* Ru₃Ir₂NiAl₂(110) [P4/mmm, tetragonal], thickness t = 7.7 Å: r²SCAN ⟨dNN⟩ 2.509 Å, slab thickness between the outermost nuclei 6.157 Å, shortest nearest-neighbor distance 2.396 Å
* La4Rh3 [I-43d], neutral Rh vacancy, 28-atom cell, Rh-rich: PET-OMat-S (machine-learned potential) defect formation enthalpy ΔHf 1.29 eV
* Pd4Au4Bi, (100) film, about 9 Å thick (on the ordered crystal's own axes), with Li for the outermost Au: GGA-PBEsol ⟨dNN⟩ 2.746 Å, z_max − z_min of the atomic positions 7.082 Å, first-neighbor distance from a substitutional site to the film's host atoms 2.742 Å
* Na₄RuH₆ [R-3c, rhombohedral], Re_Ru defect, substituted fraction x = 1/4: GGA-PBEsol total spin magnetic moment of the cell 1 μ_B, maximum atom-resolved spin moment 0.407 μ_B
* Sc₆RuP₂(10-10) [P-62m, hexagonal], thickness t = 18.5 Å: HSE DOS within ~0.2 eV of EF 0.654 states/eV per atom
* Ca₃PBr₂Cl [P4/mmm, tetragonal]: GGA-PBEsol longitudinal sound speed in the polycrystalline material 5.032 km s⁻¹, aggregate shear-wave velocity VS 2.967 km s⁻¹, Debye characteristic temperature from elastic data 325.8 K
* RbK₂IrH₆ [Fm-3m, cubic], Sr_Rb defect, substituted fraction x = 1/4: HSE calculated E_LUMO − E_HOMO 0.000 eV
* Ni5Ga4Al [P4/mmm], (110) surface, 8.2 Å film: r²SCAN ⟨dNN⟩ 2.432 Å, slab thickness between the outermost nuclei 6.450 Å, shortest nearest-neighbor distance 2.372 Å
* Mg3SSe2 [Cc], (010) surface, 18.6 Å film: r²SCAN+rVV10 (remark: doubtful: it includes the strain energy of another functional's geometry) E_surf 0.69 J/m^2
* TiNbC [R3m], (11-20) surface, 6.2 Å film: optPBE-vdW DOS within ~0.2 eV of EF 1.051 states/eV per atom
* tetradymite-type Sb2SeTe2 [R-3m]: r²SCAN+rVV10 calculated E_LUMO − E_HOMO 0.181 eV
* gadolinium monosilicide [Pnma, orthorhombic]: GGA-PBEsol total magnetic moment per atom 3.63 μB per atom; vs measured: saturation moment per atom 3.65 μB (single crystal, in a saturating field, 4.2 K, pulsed-field magnetization up to 40 T)
* HfZr₃S₄Se₄ [P3, trigonal], P_S defect (next to 1 Hf and 2 Zr), substituted fraction x = 1/12: r²SCAN+D3(BJ) cell length a 7.418 Å, lattice parameter c 5.995 Å, average of the 3 shortest interatomic distances from the doping site 2.534 Å, volume change per atom -0.929 %
* KYbS₂, (11-20)-cut slab, film thickness ~8 Å: GGA-PBEsol (remark: 4f levels left out) calculated min. direct gap 2.323 eV
* Rh₅Zn₄Si(110) [P4/mmm, tetragonal], thickness t = 8.3 Å: SevenNet-0 (machine-learned potential) E_surf 1.67 J/m^2
* LaYRuCu, (110)-cut slab, ≈7 Å thick, Cu → Au substitution at the outermost Cu sites: GGA-PBEsol calculated band-gap energy 0.00 eV
* KMnCl3 [P21/m]: LDA+U (remark: not the ground state) calculated largest energy gap near the Fermi level 3.714 eV, calculated E_LUMO − E_HOMO 3.714 eV
* SrAl₂Te₄ [Cccm, orthorhombic], V_Te⁰ defect (site 2 of 2), 28-atom supercell, referenced to the pure elements: HSE (remark: doubtful: it includes the strain energy of another functional's geometry) defect formation enthalpy ΔHf 2.94 eV
* CeTeCl [P4/nmm, tetragonal]: r²SCAN formation energy from the elements -2.12 eV/atom
* AgHgPS₄ [Pc, monoclinic], P_Hg⁰ defect, simulation box of 28 atoms: GGA-PBEsol calculated largest energy gap near the Fermi level 0.483 eV, calculated E_LUMO − E_HOMO 0.191 eV; vs measured: undoped AgHgPS4 (Pc): band gap 2.63 eV (optical band gap)
* SnSTe [C2, monoclinic], V_S⁰ defect, simulation box of 36 atoms: HSE mean outward NN displacement Δr around the defect -0.394 Å, maximum host-atom displacement 0.568 Å
* Sr₂ZrAlO₆ [Fm-3m, cubic], Ti_Zr defect, substituted fraction x = 1/4: WC DOS within ~0.4 eV of EF 0.469 states/eV per atom, maximum atom-resolved spin moment 0.004 μ_B
* CaPdNiP₂ [I-4m2, tetragonal]: PBEsol+DMFT largest persistent d-electron local moment in the paramagnet 0.087 μ_B, max. instantaneous d moment 0.971 μ_B, quasi-particle mass in units of the bare band mass 1.232
* Ru₂AgCu₃ [Amm2, orthorhombic]: GGA-PBEsol cell length a 4.429 Å, lattice constant b 2.515 Å, lattice parameter c 14.18 Å, ρ_calc 10.53 g/cc, ⟨dNN⟩ 2.515 Å, shortest nearest-neighbor distance 2.515 Å